First-principles data

YBiCI2 (P3m1, trigonal) / r²SCAN+D4 / theoretical band gap 1.64 eV
AgInTe (Pnma, orthorhombic) / HSE06 / theoretical band gap 0.65 eV
LiInO2 (lithium indium oxide) (R-3m, rhombohedral) / HSE06 / theoretical band gap 4.04 eV; vs experiment: LiInO2 (tetragonal, I41/amd): band gap = 4.0 eV (powder, UV-vis diffuse reflectance)
TlGeI2Cl (Cmc2_1, orthorhombic) / r²SCAN+rVV10 / theoretical band gap 2.20 eV
Hg2TaOF5 (P-1) / HSE06 / theoretical band gap 4.15 eV
ZnIn2P2O7 (P-42_1m, tetragonal) / r2SCAN / theoretical band gap 3.25 eV
ordered Rb0.75Na0.25Ge (P-4m2, tetragonal) / HSE06 / theoretical band gap 0.30 eV
AsSeI (P2_1/c, monoclinic) / r²SCAN+rVV10 / theoretical band gap 1.58 eV